First-principles data

Pt₃IrGeSi₃ [Pm], under 16 GPa pressure
functional: DFT (PBEsol)
unit cell dimension a: 5.411 Å
b-axis lattice constant: 3.521 Å
c-axis lattice parameter: 5.879 Å
theoretical density: 13.85 g/cm^3
avg. NN distance rNN: 2.389 Å
⟨dNN⟩ (Ir site, 6-fold coordination): 2.432 Å

MoSTe, sheet
functional: DFT (PBEsol)
unit cell dimension a: 3.310 Å
avg. NN distance rNN: 2.505 Å
separation of the outermost nuclei along the surface normal: 3.366 Å
shortest Mo–X distance (X in the first shell): 2.412 Å
distance from Mo to its farthest first-shell neighbor: 2.691 Å

Co₂Ir [I4/mmm], under 5 GPa pressure
functional: DFT (PBEsol)
unit cell dimension a: 2.589 Å
c-axis lattice parameter: 10.33 Å
theoretical density: 14.86 g/cm^3
avg. NN distance rNN: 2.476 Å
shortest Ir–X distance (X in the first shell): 2.552 Å
distance from Ir to its farthest first-shell neighbor: 2.589 Å

CaAl₂HfO₆ [R32], under 12 GPa pressure
functional: DFT (PBEsol)
unit cell dimension a: 5.140 Å
c-axis lattice parameter: 12.21 Å
theoretical density: 6.572 g/cm^3
avg. NN distance rNN: 1.904 Å
shortest O–X distance (X in the first shell): 1.830 Å
distance from O to its farthest first-shell neighbor: 2.032 Å

WMoSSe₃ [P3m1], uniaxially strained by -0.8% along [112̄0]
functional: PBE+D3(BJ)
unit cell dimension a: 3.243 Å
c-axis lattice parameter: 25.24 Å
theoretical density: 7.966 g/cm^3
avg. NN distance rNN: 2.486 Å
shortest S–X distance (X in the first shell): 2.408 Å
distance from S to its farthest first-shell neighbor: 2.421 Å

WMoS₃Se [Cm], (100) plane strained biaxially by +1.5%
functional: r²SCAN+D3(BJ)
unit cell dimension a: 12.57 Å
b-axis lattice constant: 3.251 Å
c-axis lattice parameter: 5.630 Å
theoretical density: 6.636 g/cm^3
avg. NN distance rNN: 2.432 Å
shortest W–X distance (X in the first shell): 2.407 Å

Y₆ScGaN₈ [C2/m], uniaxially strained by +3% along [010]
functional: DFT (PBEsol)
unit cell dimension a: 21.72 Å
b-axis lattice constant: 3.448 Å
c-axis lattice parameter: 5.802 Å
theoretical density: 5.835 g/cm^3
avg. NN distance rNN: 2.345 Å
shortest N–X distance (X in the first shell): 2.269 Å

W₆Cr₆B [Fd3̄m]
functional: DFT (PBE)
unit cell dimension a: 11.17 Å

Lu4CoSn8 [Pmm2]
functional: DFT (PBE)
unit cell dimension a: 4.381 Å
b-axis lattice constant: 4.390 Å
c-axis lattice parameter: 16.43 Å

Ir₃Co [Cmmm]
functional: DFT (PBEsol)
unit cell dimension a: 5.308 Å
b-axis lattice constant: 7.488 Å
c-axis lattice parameter: 2.677 Å
theoretical density: 19.84 g/cm^3
avg. NN distance rNN: 2.654 Å
shortest Co–X distance (X in the first shell): 2.654 Å

MnNBr [P6̄m2]
functional: rVV10
remark: not the ground state
unit cell dimension a: 3.541 Å
c-axis lattice parameter: 10.44 Å
theoretical density: 4.360 g/cm^3
avg. NN distance rNN: 2.131 Å
shortest Mn–X distance (X in the first shell): 2.145 Å
distance from Mn to its farthest first-shell neighbor: 2.681 Å

GeSi3 [P21/m]
functional: DFT (r2SCAN)
unit cell dimension a: 6.697 Å
b-axis lattice constant: 3.868 Å
c-axis lattice parameter: 12.79 Å
theoretical density: 3.146 g/cm^3
avg. NN distance rNN: 2.366 Å
conventional-cell β: 90.01 degrees

Na₂Sb₂TeSe₃ [Pm]
functional: DFT (PBEsol)
unit cell dimension a: 7.193 Å
b-axis lattice constant: 4.160 Å
c-axis lattice parameter: 7.526 Å
theoretical density: 5.088 g/cm^3
avg. NN distance rNN: 2.903 Å
conventional-cell β: 108.6 degrees

Zn₇S₂Se₅ [R3m], uniaxially strained by +0.75% along [0001]
functional: DFT (PBE)
unit cell dimension a: 3.991 Å
c-axis lattice parameter: 69.09 Å
theoretical density: 4.791 g/cm^3
avg. NN distance rNN: 2.435 Å
shortest Zn–X distance (X in the first shell): 2.365 Å
distance from Zn to its farthest first-shell neighbor: 2.495 Å

TaWMo₂Si₈ [Pmmm]
functional: DFT (r2SCAN)
unit cell dimension a: 3.215 Å
b-axis lattice constant: 6.454 Å
c-axis lattice parameter: 7.903 Å
theoretical density: 7.912 g/cm^3
avg. NN distance rNN: 2.610 Å
shortest Si–X distance (X in the first shell): 2.573 Å

nickel tungstate [P2/c]
functional: DFT (PBEsol)
unit cell dimension a: 4.532 Å
b-axis lattice constant: 5.625 Å
c-axis lattice parameter: 4.907 Å
theoretical density: 8.137 g/cm^3
avg. NN distance rNN: 1.885 Å
conventional-cell β: 90.05 degrees
experiment: a = 4.599, c = 4.907 Å (monoclinic wolframite, diffraction, on the paper's own axes)

Li₂CaTa₂O₇ [I4/mmm]
functional: DFT (r2SCAN)
unit cell dimension a: 3.929 Å
c-axis lattice parameter: 18.16 Å
theoretical density: 6.255 g/cm^3
avg. NN distance rNN: 2.026 Å

HfSnS4 [Cmmm], at 0.5 GPa
functional: DFT (PBE)
unit cell dimension a: 8.538 Å
b-axis lattice constant: 8.684 Å
c-axis lattice parameter: 3.758 Å
theoretical density: 5.071 g/cm^3
avg. NN distance rNN: 2.519 Å
shortest Sn–X distance (X in the first shell): 2.529 Å

NbWTe₄ [Pmn2₁]
functional: PBE+D3(BJ)
unit cell dimension a: 3.503 Å
b-axis lattice constant: 6.465 Å
c-axis lattice parameter: 13.16 Å
theoretical density: 8.768 g/cm^3
avg. NN distance rNN: 2.758 Å
shortest Nb–X distance (X in the first shell): 2.753 Å

Cs₂MnZnF₆ [P4/mmm]
functional: PBE+U
unit cell dimension a: 4.353 Å
c-axis lattice parameter: 8.663 Å

RuRh [C2], (010) plane strained biaxially by -0.5%
functional: DFT (r2SCAN)
unit cell dimension a: 8.085 Å
b-axis lattice constant: 4.707 Å
c-axis lattice parameter: 5.045 Å
theoretical density: 12.50 g/cm^3
avg. NN distance rNN: 2.637 Å
shortest Ru–X distance (X in the first shell): 2.634 Å

Ti₃Mo₃Si₅ [Cm]
functional: DFT (PBEsol)
unit cell dimension a: 6.228 Å
b-axis lattice constant: 9.933 Å
c-axis lattice parameter: 6.162 Å
theoretical density: 5.149 g/cm^3
avg. NN distance rNN: 2.390 Å
conventional-cell β: 104.6 degrees

Al₆AsP₂Sb₃ [Cm], uniaxially strained by +0.8% along [001]
functional: DFT (PBE)
unit cell dimension a: 7.223 Å
b-axis lattice constant: 12.47 Å
c-axis lattice parameter: 7.307 Å
theoretical density: 3.558 g/cm^3
avg. NN distance rNN: 2.488 Å
shortest P–X distance (X in the first shell): 2.404 Å

TiReS₂Se₂, sheet
functional: DFT (PBEsol)
unit cell dimension a: 3.221 Å
b-axis lattice constant: 5.670 Å
avg. NN distance rNN: 2.411 Å
separation of the outermost nuclei along the surface normal: 3.197 Å

Si₂GeO₆ [C222], (010) plane strained biaxially by +1%
functional: DFT (r2SCAN)
unit cell dimension a: 5.171 Å
b-axis lattice constant: 8.913 Å
c-axis lattice parameter: 5.714 Å
theoretical density: 2.835 g/cm^3
avg. NN distance rNN: 1.627 Å
shortest Si–X distance (X in the first shell): 1.613 Å

Mo₂NiAl [Fm3̄m], under 6 GPa pressure
functional: DFT (PBEsol)
unit cell dimension a: 6.003 Å
theoretical density: 8.523 g/cm^3
avg. NN distance rNN: 2.599 Å
⟨dNN⟩ (Mo site, 8-fold coordination): 2.599 Å

L11 PtCu [R3̄m], uniaxially strained by +2% along [0001]
functional: DFT (PBE)
unit cell dimension a: 2.723 Å
c-axis lattice parameter: 13.26 Å
theoretical density: 15.13 g/cm^3
avg. NN distance rNN: 2.712 Å
shortest Cu–X distance (X in the first shell): 2.712 Å
distance from Cu to its farthest first-shell neighbor: 2.723 Å
experiment: unstrained PtCu (L1_1 (rhombohedral, ordered), R-3m): a = 2.7, c = 12.9 Å; unstrained PtCu (hongshiite, R-3m): density 15.75 g/cm³

Li3Ag [P63/mmc]
functional: DFT (PBEsol)
unit cell dimension a: 5.706 Å
c-axis lattice parameter: 4.635 Å
theoretical density: 3.270 g/cm^3
avg. NN distance rNN: 2.766 Å
minimum Ag–neighbor distance d_min: 2.810 Å

WMo₃N₄ [C2/m], uniaxially strained by -3% along [010]
functional: DFT (r2SCAN)
unit cell dimension a: 12.48 Å
b-axis lattice constant: 2.768 Å
c-axis lattice parameter: 4.989 Å
theoretical density: 11.07 g/cm^3
avg. NN distance rNN: 2.157 Å
shortest N–X distance (X in the first shell): 2.147 Å

AlB2-type erbium disilicide, uniaxially strained by +2% along [0001]
functional: DFT (PBEsol)
unit cell dimension a: 3.999 Å
c-axis lattice parameter: 3.879 Å
theoretical density: 6.904 g/cm^3
avg. NN distance rNN: 2.545 Å
shortest Si–X distance (X in the first shell): 2.309 Å
distance from Si to its farthest first-shell neighbor: 2.309 Å
experiment: unstrained ErSi2 (AlB2 type, P6/mmm): a = 3.799, c = 4.089 Å; unstrained ErSi2 (P6/mmm): density 7.31 g/cm³ (X-ray density)

Al3GaP4 [Cm], +1.2% uniaxial strain along [010]
functional: DFT (PBEsol)
unit cell dimension a: 14.29 Å
b-axis lattice constant: 3.903 Å
c-axis lattice parameter: 6.645 Å
theoretical density: 2.780 g/cm^3
avg. NN distance rNN: 2.364 Å
shortest Al–X distance (X in the first shell): 2.362 Å

rhombohedral AgBiSe2 [R-3m], +0.8% biaxial strain in the (10-10) plane
functional: DFT (PBE)
unit cell dimension a: 4.180 Å
c-axis lattice parameter: 20.00 Å
theoretical density: 7.756 g/cm^3
avg. NN distance rNN: 2.901 Å
shortest Se–X distance (X in the first shell): 2.873 Å
distance from Se to its farthest first-shell neighbor: 2.990 Å
experiment: unstrained AgBiSe2 (R-3m): a = 4.165, c = 19.793 Å (diffraction); unstrained AgBiSe2 (room-temperature phase, hexagonal, P-3m1): density 7.94 g/cm³ (298 K, X-ray)